rocksalt OSr / optB88-vdW / volume: 17 Å³/atom [lab value: volume = 17.18 Å³/atom (diffraction)]
GaInSb2 (#59), at 8 GPa / GGA-PBEsol / volumetric mass density: 7.800 g/cc / mean distance to the closest neighbouring atom: 2.780 Å / distance from indium to the closest atom in its first coordination shell: 2.817 Å / d_max from In to its first coordination shell: 2.999 Å / volumetric change: -23.82 %
tetragonal perovskite BaO3Ti, -4.5% uniaxial strain along [001] / LDA / calculated minimum direct band gap: 2.067 eV [lab value: unstrained BaO3Ti (P4mm): smallest direct gap = 3.05 eV (298 K, optical absorption)]
Pb4Se5Sn (#166), +1% biaxial strain in the (0001) plane / GGA-PBEsol / unit cell dimension a: 4.336 Å / unit cell dimension c: 52.04 Å / volumetric mass density: 7.893 g/cc / mean distance to the closest neighbouring atom: 3.039 Å / distance from selenium to the closest atom in its first coordination shell: 2.999 Å / d_max from Se to its first coordination shell: 3.062 Å
HfNb3O8 (#71), +3.6% biaxial strain in the (010) plane, other dimensions held / MACE-MPA-0 (machine-learned potential) / strain energy: 48.46 meV atom⁻¹ / average in-plane normal stress (+ tensile, − compressive): 16.00 GPa
S2SeTeV2 (#156), on the lattice of Mo2S2SeTe / GGA-PBE / density of electronic states g(E) within roughly 0.2 eV on either side of the Fermi level: 0.516 states/eV per atom / spin polarization ratio near the Fermi energy: -63.06 % / maximum local spin moment: 1.273 μ_B
O6Pb2SnTi (#87) / RPBE / volume: 14 Å³/atom
Al2AsN (Cm) / r²SCAN / volume: 16 Å³/atom
Cu2FP (#166), at 6 GPa / GGA-PBEsol / density of electronic states g(E) within roughly 0.2 eV on either side of the Fermi level: 0.294 states/eV per atom / average vF: 6.454 10⁵ m/s
face-centered cubic Pt / LDA / density of electronic states g(E) within roughly 0.2 eV on either side of the Fermi level: 1.783 states/eV per atom / average vF: 4.327 10⁵ m/s
Al8CaEu (#65), on the lattice of SrEuAl8 / GGA-PBE / mean distance to the closest neighbouring atom: 2.769 Å / average distance from the Ca site to its 16 nearest neighbors: 3.468 Å
Cl2Pb (#225), +3% uniaxial strain along [110] / GGA-PBEsol / calculated minimum direct band gap: 3.805 eV [lab value: Cl2Pb (Pnma): band gap = 4.86 eV (probably a direct gap, at an unstated temperature, from optical spectra, on microcrystals embedded in NaCl)]
W4S5Se3 (Cm), Cm order with 40% unlike pairs / PBE+D3(BJ) / volume: 18 Å³/atom
Cd2Hg2S3Te (#156) / PBE+D3 / incompressibility: 50 GPa
GeSSb2Te3, two-dimensional crystal, -1.6% uniaxial strain along a shortest lattice vector / HSE (remark: doubtful) / CBM depth below vacuum: 4.0 eV
Ag2Cd (#139), +1.5% biaxial strain in the (001) plane / GGA-PBEsol / unit cell dimension a: 3.436 Å / unit cell dimension c: 9.070 Å / volumetric mass density: 10.18 g/cc / mean distance to the closest neighbouring atom: 2.853 Å / distance from cadmium to the closest atom in its first coordination shell: 2.871 Å / d_max from Cd to its first coordination shell: 3.436 Å